Calculated properties

formula; space group; case; method; calculated E_g [eV]; experimental value
Ga4P; P-43m, no. 215; -; DFT (LDA); 0.00; -
Al2RhCo; Imm2, no. 44; fixed CoNiAl2 cell; DFT (PBEsol); 0.00; -
hexagonal In2ZnS4; P6_3mc, no. 186; -; HSE06+D3(BJ)-ATM; 1.06; band gap 2.29 eV (hexagonal layered, powder, UV-Vis diffuse reflectance)
Mg2CaCl6; -; ultrathin sheet; DFT (PBEsol); 5.50; -